[HSE] tetragonal Ge13C (I-4m2), (001) biaxial strain, ε = -2%: atomic volume = 21 Å3/atom
[PBE0-1/3] rhombohedral GaAl2B2As5 (R3m): atomic volume = 19 Å3/atom
[LAK] tetragonal LaCoGe3 (I4mm): atomic volume = 19 Å3/atom; vs expt.: volume 18.67 Å³/atom (diffraction)
[DFT-LDA] trigonal Mg2YAs2 (P-3m1): atomic volume = 21 Å3/atom